DFT results

La2YAlO6 (space group R-3) by DFT (PBE) → calculated density 6.108 g cm⁻³, mean nearest-neighbour distance 2.068 Å, a-axis lattice constant 5.795 Å, length of lattice vector c 13.73 Å, mean distance d_avg of the 6 nearest atoms from the Y site 2.234 Å
PbSiGe2 (space group R3m) by DFT (PBE) → calculated density 5.800 g cm⁻³, mean nearest-neighbour distance 2.517 Å
B2 RuAl, -1.2% biaxial strain in the (001) plane by DFT (PBEsol) → calculated density 8.168 g cm⁻³, mean nearest-neighbour distance 2.567 Å, shortest Al nearest-neighbour distance 2.567 Å, distance from Al to its farthest first-shell neighbor 2.567 Å, relative change in the (001) interplanar spacing 1.162 %; vs observed: unstrained RuAl (CsCl type (B2), Pm-3m): density 7.87 g/cm³ (theoretical density)
PdO8ICl (space group R3) by r2SCAN+rVV10 → calculated density 4.208 g cm⁻³, mean nearest-neighbour distance 1.666 Å, a-axis lattice constant 5.030 Å, length of lattice vector c 21.44 Å, mean distance d_avg of the 6 nearest atoms from the Pd site 2.176 Å
BaSnZrTiO6 (space group F-43m) by DFT (PBEsol) → calculated density 6.167 g cm⁻³, mean nearest-neighbour distance 2.155 Å, a-axis lattice constant 8.087 Å, mean distance d_avg of the 12 nearest atoms from the Sn site 2.860 Å
zincblende BP by DFT (PBE) → calculated density 2.952 g cm⁻³, mean nearest-neighbour distance 1.969 Å, a-axis lattice constant 4.547 Å, mean distance d_avg of the 4 nearest atoms from the B site 1.969 Å; vs observed: density 2.9 g/cm³ (cubic, 298 K), a = 4.538 Å (zinc blende, single crystal, 100 K, single-crystal XRD)
BaPd2P2 (space group P4/mmm) by DFT (PBEsol) → calculated density 6.867 g cm⁻³, mean nearest-neighbour distance 2.616 Å, a-axis lattice constant 4.223 Å, length of lattice vector c 5.588 Å, mean distance d_avg of the 6 nearest atoms from the P site 2.553 Å; vs observed: a = 4.256, c = 5.647 Å (CeMg2Si2 type, powder)
GaInO3 (space group C2/m) by DFT (PBEsol) → calculated density 6.716 g cm⁻³, mean nearest-neighbour distance 1.970 Å, a-axis lattice constant 11.21 Å, cell parameter along the b axis 3.143 Å, length of lattice vector c 6.731 Å, angle between the a and c axes of the conventional cell 104.3 °